{"formula": "CdHgZn2S4", "sg": "P3m1", "case": "+2% biaxial strain in the (10-10) plane", "xc": "GW (G0W0@PBE)", "computed electronic band gap [eV]": 1.27}
{"formula": "WSeTe", "sg": "P-6m2", "case": "+2% biaxial strain in the (0001) plane", "xc": "PBE0@PBE", "computed electronic band gap [eV]": 1.56}
{"formula": "Ni₄CoSi₁₀", "sg": "R3̄m, no. 166", "xc": "revPBE", "computed electronic band gap [eV]": 0.00}
{"formula": "CaMgNH", "sg": "I41md", "case": "-0.75% biaxial strain in the (100) plane", "xc": "GLLB-SC", "computed electronic band gap [eV]": 3.71}
{"formula": "Mn₂BaSb₂", "sg": "I4/mmm, no. 139", "case": "uniaxial ε_[110] = +2.4%, ε⊥ = 0", "xc": "DFT-PBE", "remark": "not the ground state", "computed electronic band gap [eV]": 0.00, "measured": "unstrained Mn2BaSb2 (tetragonal ThCr2Si2-type, I4/mmm): band gap 0.41 eV (four-probe electrical resistivity)"}
{"formula": "MgSiO3", "sg": "C2/m", "case": "+3% biaxial strain in the (100) plane, other dimensions held", "xc": "RPBE", "computed electronic band gap [eV]": 4.30, "measured": "unstrained MgSiO3 (enstatite, Pbca): band gap 8.8 eV (300 K, normal-incidence specular reflectance)"}
{"formula": "BiBaNa", "sg": "P6̄2m, no. 189", "case": "(0001) in-plane biaxial strain of +2.25%, no out-of-plane cell relaxation", "xc": "HSE06@PBE", "computed electronic band gap [eV]": 0.77}
{"formula": "CuSiP₂", "sg": "I4̄2d, no. 122", "case": "(001) plane strained biaxially by +1.2%", "xc": "DFT (LDA)", "computed electronic band gap [eV]": 0.00}
{"formula": "GeSiS4", "sg": "I-4", "case": "+1.5% uniaxial strain along [001]", "xc": "PBE0@PBE", "computed electronic band gap [eV]": 4.10}
{"formula": "Al₂Ga₂PAs₃", "sg": "P4̄m2, no. 115", "xc": "HSE06@PBE", "computed electronic band gap [eV]": 1.89}
{"formula": "CoFeSi₄", "sg": "R3̄m, no. 166", "xc": "DFT-PBE", "computed electronic band gap [eV]": 0.00}
{"formula": "wurtzite boron monophosphide", "xc": "WC", "computed electronic band gap [eV]": 0.86, "measured": "BP (phase not stated): band gap 2.1 eV (approximate value)"}
{"formula": "GaAlAs₂", "sg": "P3m1, no. 156", "case": "in the AlGaP₂ lattice", "xc": "HSE06@PBE", "computed electronic band gap [eV]": 1.82}
{"formula": "AsSbSeTe₂", "sg": "R3m, no. 160", "xc": "r2SCAN+rVV10", "computed electronic band gap [eV]": 0.29}
{"formula": "Al₄Pb", "sg": "R3̄m, no. 166", "xc": "PBE+D3(BJ)", "computed electronic band gap [eV]": 0.00}
{"formula": "MoWS₃Se", "sg": "Cm, no. 8", "case": "(100) plane strained biaxially by +0.75%", "xc": "HSE06@PBE", "computed electronic band gap [eV]": 1.25}
{"formula": "Ti₅Zr", "sg": "P6̄m2, no. 187", "case": "at 10 GPa", "xc": "DFT-r2SCAN", "computed electronic band gap [eV]": 0.00}
{"formula": "PdTiGe", "sg": "P4/nmm, no. 129", "xc": "TPSS", "computed electronic band gap [eV]": 0.00}
{"formula": "YLuO3", "sg": "P3m1", "case": "-1% biaxial strain in the (11-20) plane", "xc": "DFT-PBE", "computed electronic band gap [eV]": 4.32}
{"formula": "ScGaAl2O6", "sg": "R3", "case": "+1.5% uniaxial strain along [0001]", "xc": "PW91", "computed electronic band gap [eV]": 4.76}
{"formula": "NdNaS₂", "sg": "R3̄m, no. 166", "case": "(0001) plane strained biaxially by +0.5%", "xc": "r2SCAN0+D4", "computed electronic band gap [eV]": 4.14}
{"formula": "h-boron nitride", "case": "(0001) plane strained biaxially by +2.4%", "xc": "PBE0@PBE", "computed electronic band gap [eV]": 5.32, "measured": "unstrained BN (hexagonal, P63/mmc): band gap 5.9 eV"}
{"formula": "Cu₂Ni", "sg": "C2/m, no. 12", "xc": "DFT-PBE", "computed electronic band gap [eV]": 0.00}
{"formula": "Cd₂PbS₃", "sg": "Cc, no. 9", "xc": "r2SCAN+rVV10", "computed electronic band gap [eV]": 2.17}
{"formula": "SnSi₂Ge₃", "sg": "Imm2, no. 44", "xc": "DFT-HSE06", "computed electronic band gap [eV]": 0.83}
{"formula": "Al₈AgCuNi₂Pt₄", "sg": "Imm2, no. 44", "case": "(001) plane strained biaxially by +2%", "xc": "DFT-r2SCAN", "computed electronic band gap [eV]": 0.00}
{"formula": "Cd₂SrAs₂", "sg": "P3̄m1, no. 164", "xc": "DFT-HSE06", "computed electronic band gap [eV]": 1.01}
{"formula": "WSn3O8", "sg": "Pmmm", "case": "+1% biaxial strain in the (100) plane", "xc": "DFT-PBEsol", "computed electronic band gap [eV]": 0.00}
{"formula": "Sn₂NiPd", "sg": "Pmn2₁, no. 31", "xc": "BLYP", "computed electronic band gap [eV]": 0.00}
{"formula": "NiRu₃", "sg": "Cmc2₁, no. 36", "case": "uniaxial ε_[001] = -3%, ε⊥ = 0", "xc": "DFT-PBE", "computed electronic band gap [eV]": 0.00}
{"formula": "GaIn₂PAs₂", "sg": "Cm, no. 8", "case": "(001) in-plane biaxial strain of +2%, no out-of-plane cell relaxation", "xc": "HSE06+D4", "remark": "doubtful: the step to a band edge, which was taken from another method's bands, may not hold here", "computed electronic band gap [eV]": 0.65}
{"formula": "SnSi6C7", "sg": "R3m", "case": "+1.2% uniaxial strain along [0001]", "xc": "DFT-PBE", "computed electronic band gap [eV]": 0.43}